## rhombohedral NaYZn(SO4)3 (R3c, no. 161)
an estimate of Ce³⁺'s light (PBEsol ΔSCF and a learned potential's force constants, scaled to measurement) results
estimated energy of Ce³⁺'s 5d-4f emission: 3.59 eV

## hexagonal NaMgSnPS (P6_3mc, no. 186)
r2SCAN+rVV10 results
volume: 22.4 Å³/atom

## orthorhombic zinc silicon diphosphide(320) (Pca2_1, no. 29)
r²SCAN results
surface energy: 0.94 J/m2

## orthorhombic NiPd2Al2Si (P2_12_12_1, no. 19)
r²SCAN results
shear modulus: 73 GPa
Young's modulus: 193 GPa

## orthorhombic Nb5Ge4 (Pnma, no. 62)
r²SCAN results
formation energy: -0.46 eV/atom

## monoclinic MgCd5Sn6As12 (C2, no. 5), In_Cd
the study of a defect (r2SCAN, against HSE06's band edges) results
defect's formation energy in mid-gap, under the growth that favours it: -0.28 eV

## K3MoO5 (P21/c)
r2SCAN+U results
volume: 18.9 Å³/atom

## monoclinic Ta2Ni3Pd3(001) (P2_1/m, no. 11), slab: large
the study of adsorption in BEEF-vdW (on RPBE's structures) results
spread of the adsorption energy of C over BEEF-vdW's ensemble: 0.30 eV
spread of the adsorption energy of O over BEEF-vdW's ensemble: 0.16 eV
spread of the adsorption energy of C less that of O over BEEF-vdW's ensemble: 0.37 eV

## tetragonal MgZn4O5 (I-4, no. 82)
HSE results
magnetic moment: 0.00 μB/atom

## rhombohedral bismuth scandium oxide (R-3, no. 148)
DD-r2SCANH with spin-orbit coupling results
calculated band gap: 4.81 eV

## Mg2Cr8Ir4Pd9Ag (Pm), (001) surface
r²SCAN results
adsorption energy of whole CO2 in r2SCAN: -0.77 eV

## monoclinic NaNiP2 (C2/c, no. 15)
r²SCAN results
formation energy: -0.41 eV/atom

## GaTaO4 (I41md)
r²SCAN results
density: 8.03 g/cm³
energy above competing phases: 40 meV/atom
cohesive energy: 6.34 eV/atom

## Gd2YO3BrF2 (P-3m1)
r2SCAN+rVV10 results
calculated least direct gap: 2.49 eV

## rhombohedral Nb4V3C6 (R3, no. 146)
r²SCAN results
density: 6.81 g/cm³
energy above competing phases: 57 meV/atom
cohesive energy: 7.19 eV/atom
states at Fermi level: 0.44 per eV per atom

## rhombohedral Y3InO5S (R3m, no. 160), N_O
the study of a defect (r2SCAN, against HSE06's band edges) results
defect's formation energy in mid-gap, under the growth that favours it: 3.12 eV